First-principles data

When molybdenum(III) bromide (MoBr$_3$) (space group Pmmn) is calculated with HSE06, the computed largest energy gap near the Fermi level is 3.008 eV, the computed energy gap between occupied and unoccupied states is 3.008 eV and the maximum atom-resolved spin moment is 2.300 μB.

When lithium bismuthate (LiBiO$_3$) (space group R3c) is calculated with PBE0, the computed largest energy gap near the Fermi level is 2.512 eV and the computed energy gap between occupied and unoccupied states is 2.512 eV. In the lab, LiBiO3 (Pccn) shows an optical gap of 1.8 eV (diffuse reflectance).

When Ba substituting for La (BaLa) in orthorhombic lanthanum orthotantalate (1 in 4) is calculated with HSE06, the computed largest energy gap near the Fermi level is 3.407 eV, the computed energy gap between occupied and unoccupied states is 1.361 eV, the total magnetization of the cell is 1 μB and the maximum atom-resolved spin moment is 0.550 μB.

We ran PBEsol on a neutral Pb vacancy (site 2 of 2) in Pb4Cd2Se5Te (space group P-3m1) (36-atom cell) and found that its computed largest energy gap near the Fermi level is 0.373 eV and its computed energy gap between occupied and unoccupied states is 0.000 eV.

We ran HSE06 on Pt3 Si3 Ti2 Zr1 (space group P3m1) and found that its computed largest energy gap near the Fermi level is 1.785 eV and its computed energy gap between occupied and unoccupied states is 1.785 eV.

When Co substituting for Ca in scheelite-type CaMoO4 (space group I41/a) (25% Co) is calculated with HSE06, the computed largest energy gap near the Fermi level is 4.505 eV, the computed energy gap between occupied and unoccupied states is 4.505 eV, the total magnetization of the cell is 3 μB and the maximum atom-resolved spin moment is 2.702 μB. In the lab, undoped CaMoO4 (I41/a) shows a band gap of 3.87 eV (powder, optical band gap).

We ran WC on Cd2 Hg1 S3 (space group P3m1) and found that its computed largest energy gap near the Fermi level is 0.250 eV and its computed energy gap between occupied and unoccupied states is 0.250 eV.

We ran HSE06 on a 2D form of Pb1 Se2 Sn1 and found that its computed largest energy gap near the Fermi level is 1.265 eV and its computed energy gap between occupied and unoccupied states is 1.265 eV.

When K2AgCuTe2 (space group P-6m2) is calculated with HSE06, the computed largest energy gap near the Fermi level is 1.360 eV and the computed energy gap between occupied and unoccupied states is 1.360 eV.

We ran r²SCAN on S substituting for Se (SSe) in ordered SrSe$_{0.8}$Te$_{0.2}$ (space group I4/m) (1 in 16) and found that its computed largest energy gap near the Fermi level is 2.528 eV and its computed energy gap between occupied and unoccupied states is 2.528 eV.

We ran r2SCANh on Cu substituting for Mn (CuMn) in Al1 F5 Mn1 (space group Cmcm) (1 in 6) and found that its computed largest energy gap near the Fermi level is 3.492 eV, its computed energy gap between occupied and unoccupied states is 1.492 eV, its total magnetization of the cell is 26 μB and its maximum atom-resolved spin moment is 4.393 μB.

When As substituting for S in Ag4TeO4S (space group P213) (1 in 4) is calculated with LDA, the computed largest energy gap near the Fermi level is 0.624 eV and the computed energy gap between occupied and unoccupied states is 0.000 eV.

We ran revM06 on a neutral Te vacancy (VTe) in Al1 Cu1 Se1 Te1 (space group I2$_1$2$_1$2$_1$) (32-atom cell) and found that its computed largest energy gap near the Fermi level is 3.330 eV and its computed energy gap between occupied and unoccupied states is 3.330 eV.

When ordered CdS$_{0.875}$Se$_{0.125}$ (space group R3m) is calculated with MS0, the computed largest energy gap near the Fermi level is 1.198 eV and the computed energy gap between occupied and unoccupied states is 1.198 eV.

When Se substituting for S (SeS) in Pb2 S1 Sn1 Te2 (space group P$\bar{3}$m1) (1 in 4) is calculated with TASK, the computed largest energy gap near the Fermi level is 0.991 eV and the computed energy gap between occupied and unoccupied states is 0.991 eV.

When Mo substituting for As in Co2AsO4Cl (space group P21/m) (1 in 4) is calculated with HISS, the computed largest energy gap near the Fermi level is 2.516 eV, the computed energy gap between occupied and unoccupied states is 2.394 eV, the total magnetization of the cell is 23 μB and the maximum atom-resolved spin moment is 2.688 μB.

We ran CAM-B3LYP on vanadium substituting for Ge in Ga2 Ge1 O5 (space group Pnnm) (1 in 4) (remark: doubtful) and found that its computed largest energy gap near the Fermi level is 6.404 eV.

We ran HSE06 on Au substituting for Cd (AuCd) (site 2 of 2) in Cd2 Hg1 Mg3 S6 (space group Cm) (1 in 6) and found that its computed largest energy gap near the Fermi level is 1.538 eV, its computed energy gap between occupied and unoccupied states is 0.578 eV, its total magnetization of the cell is 1 μB and its maximum atom-resolved spin moment is 0.290 μB.

When K substituting for La (KLa) (6-fold site) in La4 O12 Ti3 (space group R$\bar{3}$) (1 in 8) is calculated with optPBE-vdW, the computed largest energy gap near the Fermi level is 2.879 eV and the computed energy gap between occupied and unoccupied states is 0.000 eV. In the lab, undoped La4 O12 Ti3 (R-3) shows a band gap of 3.95 eV (powder, diffuse reflectance onset).

When a neutral F vacancy (VF) in F6 Ge1 Hg1 (space group R$\bar{3}$) (32-atom cell) is calculated with r2SCAN-L, the computed largest energy gap near the Fermi level is 2.208 eV and the computed energy gap between occupied and unoccupied states is 0.000 eV.

We ran HSE06+D3(BJ) on a neutral S vacancy (VS) (site 6 of 7) in ordered MoS$_{1.75}$Te$_{0.25}$ (space group P3m1) (36-atom cell) and found that its computed largest energy gap near the Fermi level is 0.418 eV and its computed energy gap between occupied and unoccupied states is 0.418 eV.

When a 2D form of rhodium bromide (RhBr$_3$) is calculated with HSE06, the computed largest energy gap near the Fermi level is 2.938 eV and the computed energy gap between occupied and unoccupied states is 2.938 eV.

We ran HISS on Li1 Na1 Po1 (space group P4/nmm) and found that its computed largest energy gap near the Fermi level is 2.272 eV and its computed energy gap between occupied and unoccupied states is 2.272 eV.

We ran DD-r2SCANH on a neutral F vacancy (VF) (1-fold site) in F6 Th1 Tl2 (space group P$\bar{6}$2m) (27-atom cell) and found that its computed largest energy gap near the Fermi level is 3.928 eV, its computed energy gap between occupied and unoccupied states is 1.393 eV, its total magnetization of the cell is 1 μB and its maximum atom-resolved spin moment is 0.064 μB.

When Lu substituting for Cd (LuCd) in cadmium carbodiimide (CdCN$_2$) (space group R$\bar{3}$m) (1 in 13) is calculated with HSE06, the computed largest energy gap near the Fermi level is 3.498 eV and the computed energy gap between occupied and unoccupied states is 0.000 eV.

When Sn substituting for Ga (site 2 of 7) in InGa7P5As3 (space group Pm) (1 in 28) is calculated with r²SCAN, the computed largest energy gap near the Fermi level is 1.193 eV and the computed energy gap between occupied and unoccupied states is 0.000 eV.

We ran PBEsol on Se substituting for O (SeO) (site 1 of 2) in hexagonal barium metatitanate (1 in 18) and found that its computed largest energy gap near the Fermi level is 0.545 eV and its computed energy gap between occupied and unoccupied states is 0.545 eV. In experiments on undoped BaTiO3 (perovskite, P4mm), the band gap is 3.3 eV (approximate).

When C16 Ge1 Mg16 N31 (space group R3m) is calculated with PBEsol, the computed largest energy gap near the Fermi level is 1.974 eV and the computed energy gap between occupied and unoccupied states is 0.000 eV.

We ran LDA on Mg substituting for In (MgIn) in Al2 Ga1 In1 N4 (space group P$\bar{4}$2c) (1 in 4) (remark: doubtful: the moment doesn't fit the electron count, so bands are partly filled on this k-mesh) and found that its computed largest energy gap near the Fermi level is 2.211 eV and its computed energy gap between occupied and unoccupied states is 0.000 eV.

When Cd6 S5 Se1 (space group C2) is calculated with HSE06, the computed largest energy gap near the Fermi level is 1.973 eV and the computed energy gap between occupied and unoccupied states is 1.973 eV.

We ran HSE06 on Zn substituting for Sb (site 1 of 2) in GeSb2Te4 (space group R3m) (1 in 8) and found that its computed largest energy gap near the Fermi level is 0.368 eV and its computed energy gap between occupied and unoccupied states is 0.000 eV.

When Mn substituting for Fe (MnFe) in magnesium ferrite (MgFe$_2$O$_4$) (space group P2/m) (1 in 8) is calculated with revPBE0 (remark: doubtful), the computed largest energy gap near the Fermi level is 2.920 eV and the computed energy gap between occupied and unoccupied states is 2.920 eV.